DFT results

HgMnV₃O₁₀ (mercury manganese vanadium oxide) [C2/m] was studied in PBE+U, where its largest local magnetic moment (spin contribution) equals 3.030 μ_B.
MnZnTe₂ (manganese zinc telluride) [Cm] (-0.75% equibiaxial strain in (010)) was studied in PBE, where its largest local magnetic moment (spin contribution) equals 4.020 μ_B, its strain energy per atom equals 0.893 meV atom⁻¹ and its mean biaxial stress (tension positive) equals -0.532 GPa.
Within rev-vdW-DF2, pyrochroite H₂MnO₂ [P-3m1] (remark: not the ground state) is found to have a largest local magnetic moment (spin contribution) of 4.501 μ_B. When it is measured, the ordered moment is 4.95 μB (powder, for Mn, low-temperature magnetic structure determination).
Within vdW-DF-cx, HfTiTa2O8 [C222] is found to have a largest local magnetic moment (spin contribution) of 0.872 μ_B.
Within PBE+U, K₂NaCr₃F₁₂ (potassium sodium chromium fluoride) [R-3m] is found to have a largest local magnetic moment (spin contribution) of 2.900 μ_B.
Pb₅ZrCr₄O₁₅ (lead zirconium chromium oxide) [Cmm2] was studied in r2SCAN, where its largest local magnetic moment (spin contribution) equals 2.800 μ_B.
BaCr₂Al₂O₇ (barium chromium aluminum oxide) [Cmcm] was studied in PBE+U, where its largest local magnetic moment (spin contribution) equals 2.960 μ_B.
CuInSn₂O₆ (copper indium tin oxide) [Amm2] was studied in HSE03, where its largest local magnetic moment (spin contribution) equals 0.041 μ_B.
VBrCl [Cm] (at 0.5 gigapascals) was studied in PBE0 (remark: doubtful: differences from other cells or methods may come from unequal k-meshes, smearings or other settings), where its largest local magnetic moment (spin contribution) equals 2.453 μ_B.
HfTi₂VO₈ (hafnium titanium vanadium oxide) [Pm] (uniaxially strained by +0.8% along [100]) was studied in PBEsol, where its largest local magnetic moment (spin contribution) equals 0.733 μ_B, its strain energy per atom equals 0.299 meV atom⁻¹ and its uniaxial stress σ (positive in tension) equals 1.161 GPa.
Within LDA, MnBi₂Se₂Te₂ [R3m] (-2% equibiaxial strain in (0001)) is found to have a largest local magnetic moment (spin contribution) of 4.598 μ_B.
Within r2SCAN, NiAs₂O₄ [P4₂/mbc] is found to have a largest local magnetic moment (spin contribution) of 1.665 μ_B.
Cs2Co2Zn4O7 [P42/mnm] was studied in PBE+U, where its largest local magnetic moment (spin contribution) equals 2.640 μ_B.
Within PBE+U, pseudobrookite Fe₂TiO₅ (+3% equibiaxial strain in (100)) is found to have a largest local magnetic moment (spin contribution) of 4.159 μ_B.
Within PBEsol, KCuCrN₂ (potassium copper chromium nitride) [P-4m2] is found to have a largest local magnetic moment (spin contribution) of 2.447 μ_B.
MnVO₃F [Cmcm] was studied in r2SCAN, where its largest local magnetic moment (spin contribution) equals 3.710 μ_B.
Within r2SCAN, Fe2AlO4 [R3m] is found to have a largest local magnetic moment (spin contribution) of 3.990 μ_B.
Within AM05+U, NiO (nickel oxide) [R-3m] (+3% equibiaxial strain in (0001)) is found to have a largest local magnetic moment (spin contribution) of 1.675 μ_B. Experimentally, unstrained NiO (rhombohedral, R-3m) has an ordered moment of 2 μB (for Ni, neutron diffraction).
tetragonal perovskite PbVO₃ (-0.8% equibiaxial strain in (110)) was studied in r2SCAN, where its largest local magnetic moment (spin contribution) equals 1.004 μ_B, its strain energy per atom equals 1.194 meV atom⁻¹ and its mean biaxial stress (tension positive) equals -1.401 GPa.
NiPS₃ [C2/m] was studied in PBE, where its largest local magnetic moment (spin contribution) equals 1.128 μ_B. Experimentally, it has an ordered moment of 1.05 μB (monoclinic layered honeycomb, for Ni, quoted from earlier experiment).
BaCo₉P₅ (barium cobalt phosphide) [P6₃/mmc] was studied in PBE, where its largest local magnetic moment (spin contribution) equals 0.000 μ_B.
BaSrMnWO6 [F-43m] was studied in HSEsol, where its largest local magnetic moment (spin contribution) equals 4.516 μ_B.
monoclinic MnSb₂S₄ (-1.5% equibiaxial strain in (001)) was studied in LDA, where its largest local magnetic moment (spin contribution) equals 4.130 μ_B.
LiFeNbO₄ (lithium iron niobium oxide) [Imma] (ferromagnetic configuration) was studied in LDA, where its largest local magnetic moment (spin contribution) equals 3.609 μ_B.